First-principles data

Crystal; Space group; Case; Method; Result; lab value
AlGaB2P4; Amm2; -; DFT (LDA); V/N 15.4 Å3/atom; -
VMo3; Fm-3m; -; DFT (r2SCAN); bulk modulus 257 GPa; -
wurtzite gallium monophosphide; P63mc; (10-10)-plane biaxial strain: -1.5%; DFT (r2SCAN); V/N 19.8 Å3/atom; unstrained GaP (F-43m): volume = 20.24 Å³/atom (diffraction)
tetragonal strontium hafnium oxide; I4/mcm; (001)-plane biaxial strain: +3%; DFT-PBEsol; V/N 14.1 Å3/atom; -
Hf3Te2Se; R32; -; DFT-PBEsol; "shear modulus (VRH average) 67.86 GPa; polycrystalline Young's modulus (Hill) 170.8 GPa; second-order elastic constant C11 166.1 GPa; second-order elastic constant C12 71.44 GPa; second-order elastic constant C13 98.37 GPa; second-order elastic constant C33 212.9 GPa"; -
TaTi2LuO8; I-4m2; -; DFT (r2SCAN); computed bandgap energy 3.19 eV; -
Na5PS; P4/mmm; -; SevenNet-l3i5 (machine-learned potential); ΔHf -0.62 eV atom⁻¹; -
MnP-type nickel monosilicide; -; -; DFT (r2SCAN); ΔHf -0.48 eV atom⁻¹; formation enthalpy = -0.447 eV/atom (298 K)
Hf3S4Te2; P-3m1; -; rVV10; ΔHf -1.37 eV atom⁻¹; -
YHfIr2; P4/mmm; -; DFT (r2SCAN); ρ(300 K) 22.8 μΩ cm; -
SnHfZr; P4/nmm; -; DFT-PBEsol; V/N 22.0 Å3/atom; -
K2AgAuTe2; P-6m2; -; N12; V/N 31.8 Å3/atom; -